Simulation summary

ordered Mg0.5Zn0.5Sc2O4 (F-43m, cubic) by rigid-ion Morse (force field) => Hill shear modulus 72.79 GPa, isotropic Young's modulus in the Voigt–Reuss–Hill (VRH) scheme 190.1 GPa, elastic stiffness constant C11 241.7 GPa, elastic stiffness constant C12 123.4 GPa, elastic stiffness constant C44 83.63 GPa, Hill-averaged Poisson ratio 0.305
SnCdO2, 2D sheet by GGA-PBE (remark: doubtful) => ionisation energy 5.1 eV
MgZnO2 (R-3m), -2% uniaxial strain along [0001] by r²SCAN (remark: without LO-TO splitting) => highest optical phonon frequency at Γ 639 1/cm
graphite (C) (P63/mmc) by rev-vdW-DF2 => cell volume per atom 9 Å³ per atom; vs measured: volume 8.82 Å³/atom (diffraction)
LiSnH3 (P4mm, tetragonal) by GGA-PBEsol => formation enthalpy 0.2 eV per atom
ScBi2InO6 (R-3, rhombohedral) by MACE-MPA-0 (machine-learned potential) => cell volume per atom 15 Å³ per atom
NbTiS4 (P-6m2, hexagonal) by DFT-LDA => cell volume per atom 18 Å³ per atom
CoAgRu2 (P6/mmm, hexagonal) by MACE-MPA-0 (machine-learned potential) => elastic stiffness constant C44 32.90 GPa, Hill-averaged Poisson ratio 0.338, longitudinal wave velocity of the polycrystalline aggregate 4.653 km s⁻¹, polycrystalline transverse sound velocity 2.303 km s⁻¹, Debye characteristic temperature from elastic data 299.1 K
ZnPbO2 (P4mm, tetragonal) by DFT-LDA => Hill shear modulus 17.38 GPa, isotropic Young's modulus in the Voigt–Reuss–Hill (VRH) scheme 46.48 GPa, elastic stiffness constant C11 132.9 GPa, elastic stiffness constant C12 125.5 GPa, elastic stiffness constant C13 23.36 GPa
ordered Ge0.5625Si0.4375 (Cm, monoclinic) by PET-MAD-S 1.6 (machine-learned potential) => cell volume per atom 22 Å³ per atom
SnGeC2 (Cm), +1% biaxial strain in the (001) plane by HSE06@PBE => calculated electronic band gap 2.7 eV
Ni4AuCuSn2 (Amm2, orthorhombic), +1% axial strain in the [100] direction by GGA-PBEsol => cell volume per atom 14 Å³ per atom
GeSb2Te4, sheet, -2% biaxial strain in its plane by HSE => calculated min. direct gap 0.797 eV
Co2Ni3CuAl6 (Cm, monoclinic), -3% axial strain in the [001] direction by PET-OMat-S (machine-learned potential) => E_strained − E_unstrained 7.289 meV per atom, axial stress under uniaxial loading (tensile positive) -6.592 GPa
Ga3P2As (I-4m2, tetragonal), constrained to the In3P2As lattice by optB88-vdW => calculated electronic band gap 0.0 eV
H2ZrTeO6 (R-3) by r²SCAN => cell volume per atom 9 Å³ per atom
CoZnO2 (P3m1, trigonal), biaxially strained by +2.4% in the (0001) plane, cell otherwise fixed by GGA-PBEsol (remark: doubtful) => electronic DOS in a window of about ±0.4 eV centered on the Fermi energy 0.516 states/eV per atom, near-EF spin polarization -86.25 %
ordered In0.375Ga0.625N (Pm, monoclinic), biaxially strained by +1.5% in the (001) plane by GGA-PBEsol => distance from indium to the furthest atom in its first coordination sphere 2.185 angstrom, perpendicular strain ε⊥ along the (001) normal -1.085 %
TiNbSiGe (Pmm2, orthorhombic) by r²SCAN => distance from niobium to the furthest atom in its first coordination sphere 3.146 angstrom
Zr2GeSiO8 (Pmmm) by r²SCAN+rVV10 => calculated min. direct gap 1.970 eV
TiNbI8 (C2, monoclinic) by DFT-LDA (remark: doubtful: it includes the strain energy of another functional's geometry) => formation enthalpy -1.0 eV per atom
elpasolite Cs2KCrF6 by PBE+U => magnetic moment per atom 0.3 μB/atom
Mo4Se5Te3 (Cm) by PBE+D3(BJ) => cell volume per atom 21 Å³ per atom
MoSeTe (R3m, rhombohedral), biaxially strained by +2.4% in the (0001) plane by PBE+D3(BJ) => cell volume per atom 22 Å³ per atom
Cr4MoCAs4 (P3m1, trigonal) by GGA-PBEsol => mass density 7.953 g/cm3, avg. NN distance rNN 2.334 angstrom, lattice parameter a 3.061 angstrom, c 15.84 angstrom, average first-shell bond length around the Cr site 2.383 angstrom
CsRbAgAsCl6 (F-43m, cubic), constrained to the CsRbAgSbCl6 lattice by r²SCAN => mh* (harmonic average over directions) 0.465 m_e
ordered Hf0.25Zr0.75N (C2/m, monoclinic) by GGA-PBEsol (remark: without LO-TO splitting) => highest optical phonon frequency at Γ 529 1/cm
H2SeO4 (P212121, orthorhombic), +1% axial strain in the [010] direction by r²SCAN+D3(BJ) => distance from oxygen to the furthest atom in its first coordination sphere 1.624 angstrom, mean transverse normal strain -0.145 %
ordered Hf0.75Zr0.25O2 (I-42m, tetragonal) by rVV10+U (remark: doubtful) => mh* (harmonic average over directions) 1.292 m_e
alpha-iron disilicide by PET-OMat-S (machine-learned potential) => Hill shear modulus 112.3 GPa, isotropic Young's modulus in the Voigt–Reuss–Hill (VRH) scheme 277.1 GPa, elastic stiffness constant C11 318.4 GPa, elastic stiffness constant C12 79.00 GPa, elastic stiffness constant C13 83.40 GPa, elastic stiffness constant C33 451.0 GPa; vs measured: FeSi2 (Cmce): Young's modulus 205 GPa
Al4PN3 (Cm, monoclinic) by WC (remark: doubtful: the gap is so narrow that the bands may be inverted) => electron effective mass m* 0.26 m_e
K6MnSe4 (P63mc), spins alternating (0001) planes by DFT-LDA (remark: doubtful: it includes the strain energy of another functional's geometry) => total energy relative to the ferromagnetically initialized calculation -4.72 meV per Mn atom